Experimentally, unstrained MoTe2 (P63/mmc) has a volume of 24.96 Å³/atom (diffraction). With r2SCAN+rVV10, we obtain for α-molybdenum ditelluride (biaxially strained by -1% in the (0001) plane) a volume of 25.4 Å³ per atom. With DFT-PBEsol, we obtain for the Ba-Mn-Sn compound BaMn2Sn2 (I4/mmm) a volume of 24.4 Å³ per atom.